Calculated properties

AlK3O3 in C2/m, No. 12
functional: DFT-r2SCAN
volume: 17 Å³/atom

Pd4Rh2Nd2B in P4/mmm, No. 123
functional: DFT-r2SCAN
volume: 17 Å³/atom

AgZnGaS3 in Cm
functional: DFT-r2SCAN
volume: 21 Å³/atom

Ru4TaSc3 in Im-3m, No. 229
functional: DFT-r2SCAN
volume: 16 Å³/atom

Sn3BaO4 in P-62c, No. 190
functional: r2SCAN+rVV10
volume: 19 Å³/atom

HfGeS in P4/nmm, No. 129
functional: r2SCAN+rVV10
volume: 17 Å³/atom
observed: volume = 17.25 Å³/atom (diffraction)

VB2O4 in P21/c
functional: r2SCAN+U
volume: 8 Å³/atom

ordered ReSe0.5S1.5 in P-1, No. 2
functional: r2SCAN+rVV10
volume: 19 Å³/atom

KNdO2 in R-3m
functional: DFT-r2SCAN
volume: 18 Å³/atom

In2MgCu2S5 in Cm, No. 8
functional: r2SCAN+rVV10
volume: 21 Å³/atom

rutile RhO2
functional: DFT-r2SCAN
volume: 10 Å³/atom

Nb5B6 in Cmmm, No. 65
functional: DFT-r2SCAN
volume: 11 Å³/atom

half-Heusler PdYSb
functional: DFT-r2SCAN
volume: 24 Å³/atom

CdSc2S4 in Fd-3m
functional: DFT-r2SCAN
volume: 22 Å³/atom

RhSbAs in P21/c, No. 14
functional: r2SCAN+rVV10
volume: 20 Å³/atom

Mn3Hg2O8 in C2/m, No. 12
functional: r2SCAN+U
volume: 12 Å³/atom

Tb5Te4 in I4/m, No. 87
functional: r2SCAN+rVV10
volume: 30 Å³/atom

AlAs
functional: r2SCAN+rVV10
volume: 23 Å³/atom
observed: volume = 22.67 Å³/atom (diffraction)

Pb3Zn3WO14P2 in P321, No. 150
functional: r2SCANh
volume: 14 Å³/atom
observed: volume = 13.79 Å³/atom (293 K, diffraction)

Cd5Au4Cs2 in Fmmm, No. 69
functional: DFT-r2SCAN
volume: 29 Å³/atom

CoFe6Ge in R-3m, No. 166
functional: DFT-r2SCAN
volume: 12 Å³/atom

ordered GaSb0.5P0.5 in I-42d, No. 122
functional: HSE06+D3
volume: 23 Å³/atom

SnHgRb2Te4 in I-42m, No. 121
functional: r2SCAN+rVV10
volume: 36 Å³/atom
observed: volume = 35.31 Å³/atom (100 K, diffraction)

ScS2 in C2/m, No. 12
functional: DFT-r2SCAN
volume: 21 Å³/atom